Calculated properties

With revPBE+D3, we obtain for K2Ca(CO3)2 (R-3m) an elastic constant C33 of 46.9 GPa, an elastic constant C44 of 11.8 GPa and an elastic constant C66 of 39.6 GPa.

With rVV10, we obtain for MAX-phase Ti2GaN a volume of 13.3 Å³/atom.

With r2SCAN+rVV10, we obtain for BiPS4 (Ibca) an energy of formation of -0.39 eV/atom.

Calculations on Na2In2GeS6 (Cc) with r2SCAN+rVV10 yield a lattice constant a of 12.164 Å, a lattice constant b of 7.771 Å, a lattice constant c of 12.294 Å and a cell angle β of 109.05 degrees. In experiments on Na2In2GeS6 (Cc), a = 12.165, b = 7.821, c = 12.236 Å (single crystal, 293 K, single-crystal X-ray diffraction, on the paper's own axes).

Calculations on Rb2Zn3(SeO3)4 (P2_1/c) with DFT-LDA yield an energy of formation of -1.44 eV/atom.

Calculations on Li2In2SiSe6 (Cc) with GGA-PBE yield a volume of 26.5 Å³/atom. In the lab, it shows a volume of 25.07 Å³/atom (296 K, diffraction).

With HSE06 hybrid DFT, we obtain for PdGa (P2_13) an energy of formation of -0.80 eV/atom. When it is measured, the formation enthalpy is -143.2 kJ/mol (powder, direct synthesis calorimetry).

With r2SCAN+D3, we obtain for tetragonal FeTe (P4/nmm) (remark: D3 may have made this false) a spin moment of Fe of 3.07 μB. Experimentally, it has an ordered moment of 2 μB (for Fe, approximate, slightly off-stoichiometric).

Calculations on zinc blende MgS with DFT-LDA yield a lattice constant a of 5.593 Å. In experiments on MgS (F-43m), a = 5.62 Å (zincblende).

Calculations on rhombohedral Sb (R-3m) with revPBE yield a bulk modulus of 28 GPa. Experimentally, Sb (R-3m) has a bulk modulus of 38.3 GPa (measurement temperature between 1 and 300 K).

With r2SCAN0, we obtain for K2Cd(CN)4 (Fd-3m) a calculated band gap of 8.77 eV.

Calculations on NaI (Fm-3m) with r2SCANh yield a TO phonon at Γ of 115 cm⁻¹. Experimentally, it has a zone-centre TO phonon of 116 cm⁻¹ (NaCl type, infrared absorption).

Calculations on Ba5In4Te4S7 (Imm2) with HSEsol yield a lattice constant a of 4.353 Å, a lattice constant b of 38.822 Å and a lattice constant c of 7.316 Å. Measurements on it find a = 4.376, b = 39.11, c = 7.345 Å (293 K, diffraction, on the paper's own axes).

Calculations on InI (Cmcm) with SCAN yield a lattice constant a of 4.858 Å, a lattice constant b of 12.923 Å and a lattice constant c of 4.835 Å. In experiments on InI (Cmcm), a = 4.75, b = 12.76, c = 4.91 Å (diffraction, on the paper's own axes).

With HSEsol, we obtain for pyrochlore Yb2Ti2O7 a lattice constant a of 9.925 Å. As measured, Yb2Ti2O7 (Fd-3m) has a = 10.007 Å (cubic pyrochlore, 100 K, neutron powder diffraction).

With AM05, we obtain for orthorhombic PbHfO3 (Pbam) a calculated band gap of 2.76 eV. In the lab, PbHfO3 (Pbam) shows a band gap of 3.4 eV (perovskite, optical measurement).